Within PBEsol, IrAl₂ [Fm3̄m] is found to have a mean density of states in a window of roughly ±0.4 eV centred on E_F of 0.420 states/eV per atom.
Zr₃Ru₂Ir [P4/mmm] was studied in SevenNet-0 (machine-learned potential), where its Hill-averaged shear modulus G_H equals 20.26 GPa, its Hill-averaged Young's modulus equals 58.65 GPa, its c11 equals 196.4 GPa, its c12 equals 177.9 GPa, its c13 equals 180.6 GPa and its c33 equals 197.7 GPa.
ordered Mg₀.₅Cd₀.₅Te [P6̄m2] (4 + 4 superlattice) was studied in LDA, where its atomic volume equals 25.7 Å³ per atom.
Within r²SCAN, ordered Na₀.₅Li₀.₅TiS₂ [P2/m] (1 + 1 superlattice) is found to have an E_f of -1.60 eV atom⁻¹.
Within PBEsol, MnRhCoGa [F4̄3m] is found to have a mean density of states in a window of roughly ±0.4 eV centred on E_F of 0.621 states/eV per atom, a spin polarization near the Fermi level of 64.74 %, a largest on-site spin moment of 3.028 μB, a MAE per atom (> 0 for easy axis) of 0.000 meV atom⁻¹, a MAE density (easy axis if positive) of 0.000 MJ/m³ and an orbital moment m_orb of the most strongly magnetic element of 0.029 μB.
Mn₂FeAl [P4/mmm] was studied in RPA@PBEsol (remark: doubtful: it includes the strain energy of another functional's geometry), where its E_f equals -0.07 eV atom⁻¹.
CoPdPt6Si4 [Pm] was studied in HSE06, where its mean density of states in a window of roughly ±0.4 eV centred on E_F equals 0.211 states/eV per atom.
A 2D form of Te₂Se (two layers, turned 180°, Te over Te) was studied in HSE12s, where its calculated direct band gap equals 0.945 eV.
Cr3Ge [Pm-3n] was studied in r2SCAN+rVV10, where its mean density of states in a window of roughly ±0.4 eV centred on E_F equals 0.713 states/eV per atom.
Within SevenNet-l3i5 (machine-learned potential), TiPtPdAu [I-4m2] is found to have a c44 of 65.95 GPa, a ν_H of 0.386, a speed of sound (longitudinal, polycrystalline) of 4.207 km/s, an isotropic aggregate V_S of 1.814 km/s and an elastic Debye temperature θ_D of 242.2 K.
Within r²SCAN, ordered Ta₀.₅Nb₀.₅VCr [Imm2] (1 + 1 superlattice) is found to have a mean nearest-neighbour (NN) distance of vanadium for a coordination number of 6 of 2.488 angstrom.
Sr2Fe2As2N [C2/m] was studied in r²SCAN, where its mean density of states in a window of roughly ±0.4 eV centred on E_F equals 0.610 states/eV per atom, its Hill-averaged shear modulus G_H equals 47.98 GPa, its Hill-averaged Young's modulus equals 119.7 GPa, its ν_H equals 0.247, its speed of sound (longitudinal, polycrystalline) equals 4.941 km/s and its isotropic aggregate V_S equals 2.862 km/s.
A 2D form of CrSCl (two layers, parallel, Cl over Cr) was studied in HSE06, where its net magnetization equals 1.00 μB/atom.
V2Ru3Ir3 [R-3m] (2 + 2 superlattice) was studied in r²SCAN, where its E_f equals -0.33 eV atom⁻¹.
Within PET-MAD-S 1.6 (machine-learned potential), MgHfZr [P2/m] (1 + 1 superlattice) is found to have a bulk modulus B of 64 GPa.
Within SOGGA, TiMnCo₄Sn₂ [P4/nmm] (2 + 2 superlattice) is found to have a mean density of states in a window of roughly ±0.4 eV centred on E_F of 0.490 states/eV per atom, a spin polarization near the Fermi level of 27.36 % and a largest on-site spin moment of 3.244 μB.
Hf₂OsAl₃ [P6₃/mmc] was studied in LDA, where its calculated band gap equals 0.00 eV.
NaAgCu2Zr2S6 [Amm2] (1 + 1 superlattice) was studied in PET-OMAD-S (machine-learned potential), where its atomic volume equals 18.2 Å³ per atom.
Experimentally, LaSF (P4/nmm) has a volume of 19.09 Å³/atom (diffraction). LaSF [P4/nmm] was studied in HSE06, where its atomic volume equals 18.9 Å³ per atom.
Within PBEsol, NbCuNi [Pma2] (2 + 2 superlattice) is found to have a mean nearest-neighbour (NN) distance of nickel for a coordination number of 6 of 2.393 angstrom.
Within HSE06, LuScNAs [P2/m] (1 + 1 superlattice) is found to have a calculated band gap of 0.00 eV.
VZnAl₂ [I4̄m2] was studied in MS2 (remark: doubtful: it includes the strain energy of another functional's geometry), where its E_f equals -0.19 eV atom⁻¹.
InSn [P4/mmm] (3 + 3 superlattice) was studied in r2SCAN-L, where its atomic volume equals 27.5 Å³ per atom.
Within r²SCAN, Ag₃Au₃Sn₂ [Pmm2] (1 + 1 superlattice) is found to have an E_f of 0.00 eV atom⁻¹.
As measured, InP (F-43m) has a shear modulus of 33 GPa and a Young's modulus of 95 GPa (polycrystal). Within LDA, rock-salt InP is found to have a mean density of states in a window of roughly ±0.4 eV centred on E_F of 0.493 states/eV per atom, a Hill-averaged shear modulus G_H of 40.67 GPa, a Hill-averaged Young's modulus of 105.1 GPa, a c11 of 172.5 GPa, a c12 of 40.35 GPa and a c44 of 29.07 GPa.
Within PET-OMAD-S (machine-learned potential), HfZrTi2Ge2 [P4mm] (1 + 1 superlattice) is found to have a Hill-averaged shear modulus G_H of 47.54 GPa, a Hill-averaged Young's modulus of 126.0 GPa, a frequency of the highest optical mode at Γ in the computed cell of 309.3 cm^-1 and a ν_H of 0.325.
Within PBEsol, CrMoGe₂O₄ [R3̄m] (1 + 1 superlattice) is found to have a net magnetization of 0.36 μB/atom.
KEuO₂ [R3̄m] was studied in MS-PBEl, where its mean density of states in a window of roughly ±0.4 eV centred on E_F equals 0.598 states/eV per atom, its spin polarization near the Fermi level equals 100 % and its largest on-site spin moment equals 6.065 μB.
SrCaCo4Ga4 [F222] (1 + 1 superlattice) was studied in r²SCAN, where its density ρ equals 6.070 g/cm3, its average distance from each atom to its closest neighbor equals 2.474 angstrom, its unit-cell parameter a equals 5.579 angstrom, its b-axis lattice constant equals 10.04 angstrom, its c-axis length equals 12.55 angstrom and its mean nearest-neighbour (NN) distance of strontium for a coordination number of 18 equals 3.314 angstrom.
In the lab, GeO2 (rutile, P42/mnm) shows a band gap of 4.68 eV. beta-cristobalite-type GeO₂ [I4̄2d] was studied in QSGW, where its calculated band gap equals 8.58 eV.
Within SevenNet-l3i5 (machine-learned potential), SrRhNiBiSb [Pma2] (2 + 2 superlattice) is found to have an E_f of -0.51 eV atom⁻¹.
Within PET-OMAD-S (machine-learned potential), InCu [P6₃/mmc] is found to have an atomic volume of 18.3 Å³ per atom.